| Crystal | Space group | Case | Method | Remark | Cell volume per atom [A^3/atom] | expt. |
|---|---|---|---|---|---|---|
| epsilon-FeSi | - | - | hybrid DFT (HSE06) | - | 10.5 | - |
| AlPbP | R3m | - | DFT-PBEsol | - | 25.3 | - |
| K<sub>2</sub>ZnSe<sub>2</sub> | Ibam | - | DFT-PBEsol | - | 28.7 | - |
| TaWRu<sub>4</sub>Pt<sub>2</sub> | I4/mmm | - | DFT (r2SCAN) | - | 14.5 | - |
| Pb<sub>4</sub>Se<sub>2</sub>STe | Cmmm | - | MACE-MPA-0 (machine-learned potential) | - | 30.8 | - |
| LiBeAs | P4/nmm | +3% (100) biaxial strain | PET-OMat-S (machine-learned potential) | - | 15.3 | unstrained LiBeAs (P4/nmm): volume 14.57 Å³/atom (diffraction) |
| Cu<sub>2</sub>InAlSSe<sub>3</sub> | P1 | - | hybrid DFT (HSE06) | - | 22.5 | - |
| CdGaAlSSe<sub>3</sub> | P1 | - | TM | doubtful: the cell isn't fully relaxed | 24.5 | - |
| B2 YAl | - | - | hybrid DFT (HSE06) | - | 23.2 | - |
| Zr<sub>2</sub>CoNi | P2<sub>1</sub>/m | -0.5% (001) biaxial strain | MACE-MPA-0 (machine-learned potential) | - | 16.6 | - |
| Ta | Im-3m | -1% (111) biaxial strain | hybrid DFT (HSE06) | - | 17.9 | unstrained Ta (Im-3m): volume 18.01 Å³/atom (diffraction) |
| Ge3Si | P-4m2 | - | Tersoff (force field) | - | 21.9 | - |